Calculated properties

trirutile CoO₆Sb₂ | r²SCAN0 | lattice constant a: 4.634 Å | cell length c: 9.231 Å [experimental value: a = 4.64, c = 9.25 Å (trirutile)]
Yb (space group Fm-3m) | LAK | lattice constant a: 5.281 Å [experimental value: a = 5.46 Å (fcc, 298 K)]
Bi7O5F11 (space group C2) | DFT (LDA) | lattice constant a: 13.263 Å | length of lattice vector b: 5.443 Å | cell length c: 9.036 Å | beta: 95.64 ° [experimental value: a = 13.524, b = 5.529, c = 9.189 Å (293 K, powder X-ray diffraction, on the paper's own axes)]
brannerite-type MgV2O6 (space group C2/m) | r²SCAN+rVV10 | lattice constant a: 9.247 Å | length of lattice vector b: 3.454 Å | cell length c: 6.672 Å | beta: 113.09 ° [experimental value: a = 9.28, b = 3.501, c = 6.731 Å (powder, X-ray diffraction, on the paper's own axes)]
Pt2Al3 (space group P-3m1) | r²SCAN+D4 | lattice constant a: 4.199 Å | cell length c: 5.176 Å [experimental value: a = 4.209 Å (hexagonal)]
ZrS3 (space group P21/m) | HSEsol | lattice constant a: 5.100 Å | length of lattice vector b: 3.604 Å | cell length c: 9.132 Å | beta: 97.37 ° [experimental value: a = 5.124, b = 3.624, c = 8.98 Å (diffraction, on the paper's own axes)]
kesterite Cu2ZnGeS4 (space group I-4) | r²SCAN+D4 | lattice constant a: 5.285 Å | cell length c: 10.483 Å [experimental value: a = 5.342, c = 10.51 Å (X-ray diffraction)]
antifluorite Na₂O | rVV10 | lattice constant a: 5.552 Å [experimental value: a = 5.56 Å (fcc, 298 K)]